Within r2SCAN, Ag8Zn3Ga2 [C2/m] is found to have a computed energy gap of 0.00 eV.
CdGeBi2 [I-42d] was studied in HSE06, where its computed energy gap equals 0.00 eV.
Within r2SCAN, FeCu₈ [I4/mmm, no. 139] is found to have a computed energy gap of 0.00 eV.
MoMnIrSi [F-43m, no. 216] was studied in r2SCAN, where its computed energy gap equals 0.00 eV.
Within r2SCAN, Bi₂AmO₄I [P4/mmm, no. 123] is found to have a computed energy gap of 0.17 eV.
Rh₂Ga₉ [Pc, no. 7] was studied in r2SCAN, where its computed energy gap equals 0.00 eV. In experiments on Rh2Ga9 (Pc), the band gap is 0 eV (a metal, no gap).
Within HSE06, Hf₂Ru₃Sb₂ [R3m, no. 160] is found to have a computed energy gap of 1.09 eV.
Ba₂PtAs₂ [C2/m, no. 12] was studied in HSE06, where its computed energy gap equals 0.00 eV.
Within HSE06, Na₄Tl₃InO₈ [R-3m, no. 166] is found to have a computed energy gap of 2.10 eV.
Within HSE06, Na4AlSbO6 [C2] is found to have a computed energy gap of 5.08 eV.
Fr2BaNb2O7 [C2/m] was studied in r2SCAN, where its computed energy gap equals 2.53 eV.
Ag₂Au₆Ge [Cmmm, no. 65] was studied in r2SCAN, where its computed energy gap equals 0.00 eV.
Within r2SCAN+rVV10, Ba₂AgHfS₅ [Cmc2₁, no. 36] is found to have a computed energy gap of 0.00 eV.
Within HSE06, CrNbSe₄ [P2/m, no. 10] is found to have a computed energy gap of 0.00 eV.
Li₃DyY₂S₆ [C2/m, no. 12] was studied in r2SCAN (remark: 4f levels left out), where its computed energy gap equals 2.36 eV.
Within r2SCAN+rVV10, BaAl₂(CO₃)₂(OH)₄·3H₂O [P-1, no. 2] is found to have a computed energy gap of 6.03 eV.